DFT results

| compound | space group | case | experiment | theory | remark | max. atomic spin moment m_s [μ_B] |
|---|---|---|---|---|---|---|
| ZnVSrF₆ | P312 | (11-20) facet, 8.1 Å thick layer | - | DFT-HSE06 | - | 2.443 |
| Ni₂AgIO₆ | R3 | - | - | MS0 | - | 1.477 |
| MnNi3 | P63/mmc | (0001) surface, 6.1 Å film | - | HISS | - | 4.268 |
| CsClF2 | C2/m | neutral Cl interstitial, 32-atom cell | - | DFT-r2SCAN | doubtful | 0.540 |
| wurtzite-derived Mg₂PN₃ | - | Re atom occupying a Mg lattice site, 1 out of 16 | - | DFT-HSE06 | doubtful: two programs disagree under PBEsol | 1.550 |
| ReSc₆O₁₂ | R-3 | - | - | r²SCAN+D3(BJ)-ATM | - | 0.529 |
| ScRhZn4 | F-43m | neutral Rh vacancy, 24-atom cell | - | optB86b-vdW | - | 0.081 |
| AlNiS₂ | I-42d | (110) facet, 7.3 Å thick layer | - | HSEsol | - | 0.973 |
| RhCs₄O₄ | C2/m | - | - | r²SCAN+rVV10 | - | 1.460 |
| Cm₃CdO₄ | R-3m | - | - | DFT-PBEsol | - | 6.244 |
| double perovskite cesium sodium iron chloride | Fm-3m | - | ordered moment = 3.4 μB (for Fe, 1.5 K, neutron powder diffraction) | DFT-r2SCAN | - | 4.072 |
| monoclinic CoBa₂Si₂O₇ | - | - | - | DFT-PBEsol | - | 2.422 |
| zinc metavanadate | Amm2 | neutral Zn self-interstitial, supercell of 36 atoms | - | DFT-PBEsol | - | 0.423 |
| CoPtF6 | R-3 | (10-10) surface, 5.8 Å film | - | DFT-r2SCAN | - | 2.952 |
| Fe₂Sr₂BaO₆ | I4/mmm | (101) facet, 11.3 Å thick layer | - | DFT-HSE06 | not the ground state | 3.995 |
| Ce₂SeF₄ | R-3m | - | - | SOGGA | - | 0.958 |